According to r2SCAN, orthorhombic Gd2GaSn (Amm2) has a bulk modulus of 69 GPa.
According to HSE06, Bi3AuO6 (P2/m) has a theoretical band gap of 2.37 eV.
According to r2SCAN, triclinic Sc4Hf3O12 (P-1) has a net moment of 0.00 μB per atom.
According to r2SCAN, HfTa2C3 (P-3m1) has a shear modulus of 226 GPa and a Young's modulus of 544 GPa.
According to r2SCAN, the (201) surface of orthorhombic TiNb3C4 (Cmmm) has a work function of 3.63 eV.
At the r2SCAN level, the (110) surface of tetragonal Ti4MnRu3 (P4/mmm) shows a surface energy of 2.54 J/m².
According to HSE06, CaMn2Sb2 (P-3m1) has a theoretical band gap of 0.87 eV.
According to r2SCAN+rVV10, the (11-20) surface of trigonal ordered InSe0.5S0.5 (P3m1) (remark: perhaps lowered by a distortion) has a surface energy of 0.36 J/m².
At the r2SCAN level, triclinic CoSn3Ge8Te12 (P1) shows an energy of formation of -0.04 eV per atom.
According to HSE06, La7LuTa8O8N16 (Cm) has an energy of formation of -2.03 eV per atom.
At the HSE06 level, spinel ZnIn2O4 (Fd-3m) shows a theoretical least direct gap of 3.01 eV.
At the r2SCAN level, the (310) surface of monoclinic Cu2Nb8O21 (C2/m) shows a surface energy of 0.96 J/m².
According to r2SCAN, WSi15C16 (Cm) has a density of 3.91 g/cm³, an energy above competing phases of 133 meV/atom and a cohesive energy of 6.40 eV/atom.
According to r2SCAN+rVV10, orthorhombic C2O2N2Br2 (P2_12_12_1) has a shear modulus of 5 GPa and a Young's modulus of 13 GPa.
At the r2SCAN level, the (11-23) surface of rhombohedral Mn3TeO6 (R-3) (remark: may be polar) shows a surface energy of 0.67 J/m².
At the r2SCAN level, the (101) surface of L10 NiCu (slab: large) shows an adsorption energy of H2O by r2SCAN of -0.47 eV, an adsorption energy of NH3 by r2SCAN of -0.86 eV and an adsorption energy of H2O less that of NH3 by r2SCAN of 0.393 eV.
At the r2SCAN+rVV10 level, cubic AgSe2 (Pa-3) shows a shear modulus of 20 GPa and a Young's modulus of 53 GPa.
At the r2SCAN+rVV10 level, permingeatite (Cu3SbSe4) shows an energy of formation of -0.22 eV per atom. Experimentally, it has a formation enthalpy of -178 kJ/mol (at 298 K, by electromotive force measurements).
At the r2SCAN level, the (100) surface of cubic VN shows a work function of 3.68 eV. In experiments on VN (Fm-3m), the work function is 3.56 eV.
According to r2SCAN, the (123) surface of orthorhombic Ta3Nb2Ru (Imma) has a work function of 4.57 eV.
According to PBEsol, orthorhombic HfIrGe (Pnma) has a density of 15.15 g/cm³, an energy above competing phases of -83 meV/atom and a states at Fermi level of 0.62 per eV per atom.
At the r2SCAN, at 300 K with vibrations level, tetragonal LiTi4N5 (I4/m) shows a volume at 300 K with vibrations by r2SCAN of 9.36 Å³ per atom.
At the r2SCAN+rVV10 level, scheelite-type ScVO4 (I4_1/a) shows a bulk modulus of 179 GPa. Experimentally, ScVO4 (zircon, I41/amd) has a bulk modulus of 178 GPa (300 K, high-pressure powder XRD).
At the r2SCAN+rVV10 level, tetragonal Ge7IrTe16 (I-4) shows a volume of 32.2 Å³ per atom.